DFT results

Task: estimate the HSEsol result for a 2D sheet of BN.
Answer: computed largest gap near E$_F$ 5.734 eV and computed energy gap between occupied and unoccupied states 5.734 eV

Task: estimate the HSE06 result for a neutral vacancy on the vanadium sublattice ($\mathrm{v_{V}}$) in Mg$_2$BiVO$_6$ in Pnma, #62 (cell size N$_{atoms}$ = 40) (remark: doubtful).
Answer: computed largest gap near E$_F$ 2.412 eV

Q: What does r2SCAN give for oxygen-site nitrogen ($\mathrm{N_{O}}$) (site 3 of 6) in ordered Mg$_{0.5}$Zn$_{0.5}$O in Pm, #6 (1 in every 12 substituted)?
A: The computed largest gap near E$_F$ is 2.262 eV and the computed energy gap between occupied and unoccupied states is 0.000 eV.
In experiments on Mg0.5Zn0.5O (alloy), the band gap is 4.5 eV (film, metastable solid solution).

Task: estimate the HSEsol result for ScAl$_2$GaO$_6$ in R3, #146.
Answer: computed largest gap near E$_F$ 6.273 eV and computed energy gap between occupied and unoccupied states 6.273 eV

Q: What does HSE06 give for CdZn3O4 in P3m1?
A: The computed largest gap near E$_F$ is 1.534 eV and the computed energy gap between occupied and unoccupied states is 1.534 eV.
In the lab, CdZn3O4 (alloy, P63mc) shows a band gap of 2.46 eV (film, near-band-edge luminescence).

Q: What does HSEsol give for a substitutional Rb impurity at the K site in tetragonal NbKO₃ (1 in every 8 substituted)?
A: The computed largest gap near E$_F$ is 2.838 eV and the computed energy gap between occupied and unoccupied states is 2.838 eV.

Task: estimate the PBEsol0 result for Sc substituting for Mg in Mg2OsH6 in Fm-3m (1 in 16).
Answer: computed largest gap near E$_F$ 4.335 eV and computed energy gap between occupied and unoccupied states 0.000 eV

Task: estimate the LDA result for neutral fluorine in an interstitial position ($\mathrm{F_{i}}$) in Ge-III (cell size N$_{atoms}$ = 24).
Answer: computed largest gap near E$_F$ 0.279 eV and computed energy gap between occupied and unoccupied states 0.000 eV